Simulation summary

When the manganese iron selenide Mn<sub>3</sub>Fe<sub>2</sub>Se<sub>6</sub> [#25] is calculated with r2SCAN meta-GGA, the max. atomic moment is 4.22 μB, the net magnetization is 0.00 T and the energy change from FM to the most stable non-FM ordering is -286 meV per magnetic atom. Experimentally, PbBrF (P4/nmm) has a volume of 22.10 Å³/atom (diffraction). We ran r2SCAN+rVV10 on PbBrF [P4/nmm] and found that its volume per atom is 21.9 Å³/atom.